PBE predicts that Ta5Cr3Al2C6 (space group P3m1) (+3% biaxial strain in the (0001) plane) has a unit-cell parameter a of 3.175 Å, a unit-cell edge length c of 22.74 Å, a crystal density of 9.925 g/cm3, a mean distance to the closest neighbouring atom of 2.242 Å, a shortest Cr–neighbor distance in the first coordination shell of 2.106 Å and a largest Cr–ligand distance in the first coordination shell of 2.190 Å.

PBEsol predicts that MnFePtNi5 (space group Immm, no. 71) has a unit-cell parameter a of 7.115 Å, a b-axis lattice constant of 7.162 Å, a unit-cell edge length c of 7.164 Å, a crystal density of 10.90 g/cm3 and a mean distance to the closest neighbouring atom of 2.478 Å.

rVV10 gives AsNiSe3 (space group C2/m, no. 12) (at 4.5 GPa) (remark: doubtful) a unit-cell parameter a of 6.560 Å.

PBE gives SmRuSi (space group P4/nmm, no. 129) a unit-cell parameter a of 4.256 Å, a unit-cell edge length c of 6.802 Å, a crystal density of 7.533 g/cm3 and a mean distance to the closest neighbouring atom of 2.645 Å. Experimentally, it has a = 4.183, c = 6.686 Å (diffraction).

PBEsol gives EuH2 (space group Pnma, no. 62) (-0.75% biaxial strain in the (001) plane) a unit-cell parameter a of 5.888 Å, a b-axis lattice constant of 3.600 Å, a unit-cell edge length c of 6.936 Å, a crystal density of 6.957 g/cm3, a mean distance to the closest neighbouring atom of 2.344 Å and a shortest H–neighbor distance in the first coordination shell of 2.284 Å. When EuH2 (Pnma) is measured, a = 6.239, b = 3.796, c = 7.196 Å (diffraction, on the paper's own axes).

PBE predicts that SnSi3 (space group P-4m2, no. 115) (+3% biaxial strain in the (001) plane) has a unit-cell parameter a of 4.182 Å, a unit-cell edge length c of 5.651 Å, a crystal density of 3.409 g/cm3, a mean distance to the closest neighbouring atom of 2.487 Å, a shortest Sn–neighbor distance in the first coordination shell of 2.606 Å and a largest Sn–ligand distance in the first coordination shell of 2.606 Å.

PBE gives orthorhombic MgGeN2 (space group Pna21) (-2.25% biaxial strain in the (001) plane) a unit-cell parameter a of 5.425 Å, a b-axis lattice constant of 6.509 Å, a unit-cell edge length c of 5.292 Å, a crystal density of 4.442 g/cm3, a mean distance to the closest neighbouring atom of 1.909 Å and a shortest Ge–neighbor distance in the first coordination shell of 1.858 Å. Experimentally, MgGeN2 (Pna21) has a = 5.502, b = 6.625, c = 5.184 Å (293 K, powder XRD, on the paper's own axes). Experimentally, unstrained MgGeN2 (Pna21) has a density of 4.41 g/cm³ (X-ray density, X-ray powder diffraction).

rev-vdW-DF2 predicts that r-BN has a unit-cell parameter a of 2.511 Å, a unit-cell edge length c of 9.713 Å, a crystal density of 2.332 g/cm3, a mean distance to the closest neighbouring atom of 1.450 Å and a shortest B–X distance (X any atom) of 1.450 Å. Experimentally, it has a = 2.504, c = 10 Å (r-BN, 298 K, X-ray structural analysis) and a density of 2.25 g/cm³ (rhombohedral).